Task: estimate the r2SCAN result for NaPbCuF₆ (sodium lead copper fluoride) (P312).
Answer: energy offset ΔE to the next same-spin valence band 0.07 eV

Q: What does HSE06 give for Rb2AgBrF8 (Immm)?
A: The calculated bandgap is 2.86 eV.

Task: estimate the r2SCAN result for intermetallic FeCoGa (I4mm).
Answer: slope of ln(magnetic moment) vs. ln(volume) 0.64 and inverse volume compressibility 156 GPa

Q: What does r2SCAN + spin-orbit coupling give for SiICl2 (C2/m)?
A: The valence-band spin splitting is 0.00 meV, the α (VB spin splitting) is 0.00 eV Å, the magnitude of the conduction-band spin splitting is 0.00 meV and the spin-splitting coefficient α_CB is 0.00 eV Å.

Task: estimate the r2SCAN result for intermetallic Sr₃Zn₈Al₃ (Immm).
Answer: formation energy -0.24 eV atom⁻¹

Q: What does r2SCAN give for AgPbSbS₃ (P2₁/c)?
A: The V/N is 24.7 Å³ per atom.
Measurements on it find a volume of 23.67 Å³/atom (diffraction).

Task: estimate the r2SCAN result for intermetallic ScNi₂In (P6₃/mmc).
Answer: unscreened free-electron (Drude) plasma energy 3.87 eV, minimum Drude plasma frequency over polarization directions 3.37 eV, lowest volume plasmon energy E_p 13.66 eV, solar absorptance at zero transmittance 47 %, T_vis of a 10 nm film 29 % and width of the hyperbolic region 0.00 eV

Task: estimate the r2SCAN result for PtAu2Sn6 (P-31m).
Answer: calculated bandgap 0.00 eV

Task: estimate the r2SCAN result for Pd6Zn2P (P-62m).
Answer: electronic density of states at the Fermi level N(E_F) 0.41 per eV per atom

Q: What does r2SCAN+rVV10 give for Zr₃TaSe₈ (zirconium tantalum selenide) (R-3m)?
A: The plasma frequency is 2.47 eV, the root-mean-square Fermi velocity is 4.09 ×10⁵ m/s, the resistivity–mean free path product (ρλ) is 35.0 ×10⁻¹⁶ Ω m², the minimum plasma frequency is 1.34 eV, the ħω_p (max) is 2.87 eV and the resistivity scaling figure of merit ρλ for the best axis is 26.6 ×10⁻¹⁶ Ω m².

Q: What does r2SCAN+U give for ZnMn₃(P₂O₇)₂ (P2₁/c)?
A: The electron effective mass along the b axis is 0.52 m_e, the effective mass m_n* for electrons 11° away from the a axis is 0.54 m_e and the electron effective mass at 11° from the normal to the ab plane is 0.60 m_e.

Q: What does r2SCAN+rVV10 shifted to the HSE06 gap give for Sr₃TeS₂ (Immm)?
A: The n(0) is 2.18, the high-frequency dielectric constant is 4.76, the 589 nm refractive index is 2.30, the double refraction at long wavelengths is 0.008, the birefringence Δn at 589 nm is 0.015 and the Abbe number is 13.

Task: estimate the r2SCAN+rVV10 result for C₁₃H₁₄N₂O₃ (P-1).
Answer: C 2p orbital occupancy per atom 2.7, carbon 2p band centre (filled states only, valence band top at zero) -5.83 eV, H 1s orbital occupancy per atom 0.7, hydrogen 1s band centre (filled states only, valence band top at zero) -6.27 eV, O 2p orbital occupancy per atom 4.3 and oxygen 2p band centre (filled states only, valence band top at zero) -5.02 eV

Q: What does r2SCAN give for intermetallic Y₂Pd₅Pt₅ (Pmmm)?
A: The imaginary part of the interband dielectric function at 3 eV is 12 and the imaginary part of the interband dielectric function at 5 eV is 6.2.

Task: estimate the r2SCAN result for intermetallic Ag₇Zn₃Ga₂ (Fmmm).
Answer: elastic stiffness constant C44 34.5 GPa, elastic stiffness constant C55 6.5 GPa and elastic stiffness constant C66 31.8 GPa

Task: estimate the r2SCAN result for ScNb3In2C2 (P3m1).
Answer: wavelength at the reflectance minimum 480 nm and R_min at the reflectivity dip 48 %